First-principles data

GLLB-SC gives monoclinic O8 Si3 W1 (space group C2) (+1% uniaxial deformation along [001]) a calculated E_g^dir of 3.269 eV.
HSE06 hybrid DFT predicts that 2H-CuScO2 has a calculated E_g^dir of 3.826 eV. In the lab, CuScO2 (3-layer polytype, R-3m) shows an optical gap of 3.88 eV (powder, UV-vis absorption spectra).
HSE06@PBE gives MgZnO2 (space group P4/mmm) (+1% biaxial strain in the (001) plane) a calculated E_g^dir of 4.109 eV. In experiments on MgZnO2 (alloy, P63mc), the band gap is 4.5 eV (film).
DFT-LDA gives Cd2GeSiO6 (space group R3) a calculated E_g^dir of 2.263 eV.
HSE06@PBE gives Cd6SSe5 (space group Cm) a calculated E_g^dir of 1.376 eV.
LDA (VWN) predicts that monoclinic Mo4 S6 Se1 Te1 (space group Pm) has a calculated E_g^dir of 1.092 eV.
DFT (PBE) gives MgHg3Te4 (space group Cm) (remark: doubtful: the gap is so narrow that the bands may be crossed or inverted) a calculated E_g^dir of 0.041 eV.
HSE06@PBE predicts that rhombohedral KNbO3 (space group R3m) (-2% uniaxial strain along [11-20]) has a calculated E_g^dir of 4.529 eV.